monoclinic SnMgO2 (space group P2_1/m) (uniaxially strained by -0.5% along [010]) was studied in LAK, where its direction-averaged hole mass mh (harmonic mean) equals 1.483 m0.
Within GFN1-xTB (tight binding), monoclinic Mo3WS6Se2 (space group Cm) (under biaxial strain of +4.5% in the (100) plane, other dimensions fixed) (remark: doubtful: it relaxed to a cell whose proportions differ from the given one's by over 8%) is found to have a direction-averaged hole mass mh (harmonic mean) of 0.892 m0, an E_strain of 40.91 meV/atom and an average in-plane stress (tensile positive) of 7.400 GPa.
Within DFT-LDA, triclinic vanadium(V) oxide arsenate (VAsO5) (space group P-1) ((001) in-plane biaxial strain of +1%) (remark: doubtful) is found to have a direction-averaged hole mass mh (harmonic mean) of 6.121 m0.
Within DFT (PBEsol), alpha-cadmium indium selenide ((001) in-plane biaxial strain of -0.5%) is found to have a direction-averaged hole mass mh (harmonic mean) of 0.719 m0, an E_strain of 0.262 meV/atom and an average in-plane stress (tensile positive) of -0.267 GPa.
wurtzite aluminium antimonide was studied in DFT (PBEsol), where its direction-averaged hole mass mh (harmonic mean) equals 0.211 m0, its modulus of rigidity (Hill average) equals 28.38 GPa, its E_VRH equals 72.34 GPa, its elastic constant C11 equals 95.66 GPa and its elastic constant C12 equals 37.17 GPa. Experimentally, AlSb (F-43m) has a hole mass of 0.4 m_e, a shear modulus of 32.5 GPa (isotropic average) and a Young's modulus of 83 GPa (polycrystal, 298 K).
α-gallia (uniaxially strained by +1.5% along [1-100]) was studied in DFT (PBE) (remark: doubtful), where its direction-averaged hole mass mh (harmonic mean) equals 1.399 m0.
rhombohedral BiSbSTe2 (space group R3m) (under biaxial strain of +2.4% in the (0001) plane, other dimensions fixed) was studied in PBE+D3(BJ), where its direction-averaged hole mass mh (harmonic mean) equals 0.281 m0, its E_strain equals 10.64 meV/atom and its average in-plane stress (tensile positive) equals 2.307 GPa.
Ag2SnBr6 (space group Fm-3m) was studied in PBE+rVV10L (remark: doubtful), where its direction-averaged hole mass mh (harmonic mean) equals 1.056 m0.
Within DFT (PBE), monoclinic Sn2SiGe7C10 (space group C2) (applied [100]–[001] shear of +0.75%) is found to have a direction-averaged hole mass mh (harmonic mean) of 0.364 m0, an E_strain of 0.380 meV/atom and a shearing stress of 1.267 GPa.
Within LAK, monoclinic diphosphorus triselenide (P2Se3) (space group P2_1/c) is found to have a direction-averaged hole mass mh (harmonic mean) of 0.849 m0.
Within DFT (r2SCAN), monoclinic ordered GaP0.5As0.5 (space group Cm) ((100) in-plane biaxial strain of -1%) is found to have a direction-averaged hole mass mh (harmonic mean) of 0.202 m0, an E_strain of 2.603 meV/atom and an average in-plane stress (tensile positive) of -1.839 GPa.
Within PW91, GaAlO3 (space group R32) (remark: doubtful) is found to have a direction-averaged hole mass mh (harmonic mean) of 1.524 m0.
Within DFT (PBE), GeSi5N8 (space group Pm) (-0.75% biaxial strain in the (001) plane) is found to have a direction-averaged hole mass mh (harmonic mean) of 1.127 m0, an E_strain of 1.697 meV/atom and an average in-plane stress (tensile positive) of -3.280 GPa.
Pb2HfSnO6 (space group P4mm) was studied in rSCAN, where its direction-averaged hole mass mh (harmonic mean) equals 0.691 m0.
Within DFT (PBEsol), trigonal AlScYN3 (space group P3m1) (remark: doubtful: the gap is so narrow that the bands may be inverted) is found to have a direction-averaged hole mass mh (harmonic mean) of 0.419 m0.
Within DFT (PBEsol), tetragonal Ag2KPS4 (space group I-42m) ((100) in-plane biaxial strain of +2%) is found to have a direction-averaged hole mass mh (harmonic mean) of 0.624 m0, an E_strain of 2.244 meV/atom and an average in-plane stress (tensile positive) of 0.841 GPa.
griceite (lithium fluoride) (5 GPa) was studied in DFT-LDA (remark: doubtful), where its direction-averaged hole mass mh (harmonic mean) equals 2.206 m0.
monoclinic PbSn7O8 (space group Cm) was studied in rev-vdW-DF2 (remark: doubtful), where its direction-averaged hole mass mh (harmonic mean) equals 1.455 m0.
Within DFT (r2SCAN), CsRbO (space group F-43m) (-0.5% biaxial strain in the (001) plane) (remark: doubtful) is found to have a direction-averaged hole mass mh (harmonic mean) of 2.648 m0.
CaGeMoO6 (space group P312) was studied in rVV10, where its direction-averaged hole mass mh (harmonic mean) equals 2.321 m0.
Within RPBE, trigonal ordered AlP0.5As0.5 (space group P3m1) (+3% strain along [0001], no Poisson relaxation) is found to have a direction-averaged hole mass mh (harmonic mean) of 0.327 m0, an E_strain of 8.870 meV/atom and a stress along the uniaxial loading direction (positive for tension) of 4.122 GPa.
Ga5InN6 (space group P3m1) (+0.5% biaxial strain in the (0001) plane) was studied in DFT (r2SCAN), where its direction-averaged hole mass mh (harmonic mean) equals 0.600 m0, its E_strain equals 0.704 meV/atom and its average in-plane stress (tensile positive) equals 1.904 GPa.
Within DFT (r2SCAN), rhombohedral KO3Cl (space group R3m) (fixed KO3Br cell) is found to have a direction-averaged hole mass mh (harmonic mean) of 5.168 m0.
trigonal ordered WS0.75Se1.25 (space group P3m1) (under biaxial strain of +2% in the (0001) plane, other dimensions fixed) was studied in r2SCAN+D3(BJ), where its direction-averaged hole mass mh (harmonic mean) equals 0.713 m0, its E_strain equals 12.40 meV/atom and its average in-plane stress (tensile positive) equals 5.006 GPa.
trigonal ordered Cd0.5Zn0.5S (space group P3m1) (under biaxial strain of +2.4% in the (10-10) plane, other dimensions fixed) was studied in revPBE, where its direction-averaged hole mass mh (harmonic mean) equals 0.489 m0, its E_strain equals 10.33 meV/atom and its average in-plane stress (tensile positive) equals 2.718 GPa.
Within DFT (PBE), tetragonal SnHfTe4 (space group I-4) (remark: doubtful: the gap is so narrow that the bands may be inverted) is found to have a direction-averaged hole mass mh (harmonic mean) of 0.493 m0.
Within DFT (PBEsol), rhombohedral ordered AlP0.4As0.6 (space group R3m) is found to have a direction-averaged hole mass mh (harmonic mean) of 0.306 m0.
wurtzite ZnS (space group P63mc) (+1.5% biaxial strain in the (10-10) plane, other dimensions held) was studied in PBEsol+D3, where its direction-averaged hole mass mh (harmonic mean) equals 0.452 m0, its E_strain equals 4.854 meV/atom and its average in-plane stress (tensile positive) equals 2.867 GPa. As measured, unstrained ZnS (P63mc) has a hole mass of 1.4 m_e (along c, top).
Within DFT-LDA, InNbO4 (space group P-4m2) is found to have a direction-averaged hole mass mh (harmonic mean) of 1.552 m0.
Na2BiSbO6 (space group R3) (-1% biaxial strain in the (0001) plane) was studied in PBE+D3(BJ) (remark: doubtful), where its direction-averaged hole mass mh (harmonic mean) equals 6.107 m0.
monoclinic lithium zirconium oxide (space group C2/c) ((001) in-plane biaxial strain of +1%) was studied in RPBE (remark: doubtful), where its direction-averaged hole mass mh (harmonic mean) equals 1.520 m0.
monoclinic MoWS2Se2 (space group Pm) ((001) in-plane biaxial strain of -3%) was studied in GFN1-xTB (tight binding) (remark: doubtful: it relaxed to a cell whose proportions differ from the given one's by over 8%), where its direction-averaged hole mass mh (harmonic mean) equals 1.028 m0, its E_strain equals 20.74 meV/atom and its average in-plane stress (tensile positive) equals -6.545 GPa.